Calculated properties

compound & symmetry & system & method & remark & result & lab value \\
\hline
CuInSn2O6 & R3 & - & GGA-PBEsol & - & ΔE$_{f}$ -1.43 eV per atom & - \\
BaScSiF & P4/nmm & - & DFT-LDA & - & volume per atom 23.5 Å³ per atom & - \\
Ga$_{3}$AgFe$_{2}$ & P4/mmm & spins alternating (110) planes & r2SCAN meta-GGA & - & magnetization M 0.00 μ_B/atom & - \\
Ag$_{6}$AsPO$_{8}$ & R3 & -4.5% biaxial strain in the (10-10) plane, other dimensions held & LC-ωPBE & - & theoretical VBM–CBM gap 7.01 eV & - \\
GaAgSe$_{2}$O$_{8}$ & C2/m & +2.4% uniaxial strain along [001] & HSE06 hybrid DFT & - & volume per atom 14.5 Å³ per atom & - \\
WCo$_{2}$Si$_{2}$ & I4/mmm & - & HSE06 hybrid DFT & - & bulk modulus B$_{0}$ 256 GPa & - \\
Sc$_{8}$Ge$_{2}$N$_{2}$Se$_{3}$S & C2/m & - & r2SCAN meta-GGA & - & crystal density 4.621 g/cm³; nearest-neighbor distance averaged over all atoms 2.495 Å; lattice constant a 12.78 Å; b-axis length 7.314 Å; unit-cell edge length c 7.489 Å; conventional-cell β 124.6 degrees & - \\
AuPtTaMg & P4/mmm & - & GGA-PBEsol & doubtful & configurational energy (P4mm ordering taken as zero) 20.48 meV per atom & - \\
Fe$_{2}$Si & P$\bar{3}$m1 & - & GGA-PBEsol & - & magnetization M 0.67 μ_B/atom & - \\
SnSe & Pm$\bar{3}$m & - & RPA@r²SCAN & - & ΔE$_{f}$ -0.19 eV per atom & SnSe (SOL-B): formation enthalpy = -22.6 kcal/mol (298 K) \\
ZnCdCaSi$_{2}$ & I$\bar{4}$m2 & - & WC & - & density of states within about 0.2 eV of the Fermi energy 0.303 states/eV per atom & - \\
C4H4N6S2 & C2/c & at 4 GPa & HSE06+D3(BJ) & - & CBM effective mass 3.33 mₑ & - \\
CrRaS$_{2}$ & P4/nmm & +3% biaxial strain in the (001) plane & DFT-LDA & - & density of states within about 0.2 eV of the Fermi energy 0.189 states/eV per atom; spin polarization P close to the Fermi level 68.98 %; maximum local spin moment 3.184 μB; magnetocrystalline anisotropy energy (MAE, easy axis positive) 0.128 meV per atom; K$_{u}$ 0.840 MJ/m³; m$_{L}$ (most magnetic element) -0.021 μB & - \\
Xe & Fm$\bar{3}$m & - & vdW-DF3-opt2 & - & volume per atom 57.2 Å³ per atom & - \\
C10H10AuN2S8 & P-1, triclinic & - & DFT-LDA & doubtful: it includes the strain energy of another functional's geometry & ΔE$_{f}$ -0.04 eV per atom & - \\
Ba$_{2}$OTe & P4/nmm & -2% biaxial strain in the (001) plane & GAM & - & volume per atom 33.2 Å³ per atom & unstrained Ba2OTe (P4/nmm): volume = 31.49 Å³/atom (200 K, diffraction) \\
Sc3Pd4Zn2 & C2/m & - & TM & doubtful: the cell isn't fully relaxed & ΔE$_{f}$ -0.69 eV per atom & - \\
GaAl$_{4}$As$_{5}$ & I$\bar{4}$ & - & mBJ & doubtful & CBM effective mass 0.37 mₑ & - \\
CrBaF$_{6}$ & R$\bar{3}$m & spins ferromagnetic & DFT-LDA & - & magnetization M 0.25 μ_B/atom & - \\
Tl$_{2}$Ni$_{3}$SeS & R3m & - & GGA-PBEsol & - & ΔE$_{f}$ -0.28 eV per atom & - \\
MoMnP$_{2}$ & P6$_{3}$/mmc & - & GGA-PBEsol & - & transverse sound velocity v$_{t}$ of the polycrystalline aggregate 4.415 km/s; Debye temperature derived from elastic moduli 618.4 K & - \\
CoZrSi & Pnma & -1.5% biaxial strain in the (100) plane & HISS & - & density of states within about 0.4 eV of the Fermi energy 0.429 states/eV per atom; strain energy 8.133 meV per atom; average in-plane stress (tensile positive) -6.168 GPa & - \\
Sc2Ti2O7 & Fd-3m & - & GGA-PBEsol & - & ΔE$_{f}$ -3.29 eV per atom & - \\
Hf2TaC2N & Imm2 & - & PET-MAD-S 1.6 (machine-learned potential) & - & ΔE$_{f}$ -1.27 eV per atom & - \\
In$_{4}$Sb$_{3}$PS$_{4}$ & Cm & - & HSE06 hybrid DFT & - & theoretical VBM–CBM gap 0.00 eV & - \\
Al$_{4}$PtCo$_{2}$ & R$\bar{3}$m & R-3m order with 50% unlike pairs & r2SCAN meta-GGA & - & theoretical VBM–CBM gap 0.00 eV & - \\
Ga$_{2}$AsSb & Aem2 & - & PBE0 & - & theoretical VBM–CBM gap 1.55 eV & GaAs0.5Sb0.5 (alloy, F-43m): band gap = 0.81 eV \\
Li$_{5}$PSe & P4/mmm & on the lattice of Li5PS & vdW-DF3-opt2 & - & harmonic average of the effective mass of holes over crystal directions 0.454 mₑ & - \\
Li2MgI4 & P-1 & - & r2SCAN meta-GGA & - & CBM effective mass 0.40 mₑ & - \\
Cu$_{2}$CsP & I4$_{1}$/amd & at 1 GPa & WC & - & theoretical VBM–CBM gap 0.73 eV & - \\
YLuSi2O7 & C2 & - & DFT-LDA & doubtful: it includes the strain energy of another functional's geometry & ΔE$_{f}$ -3.61 eV per atom & - \\
VSCl & C2/m & - & rev-vdW-DF2 & - & ΔE$_{f}$ -1.25 eV per atom & - \\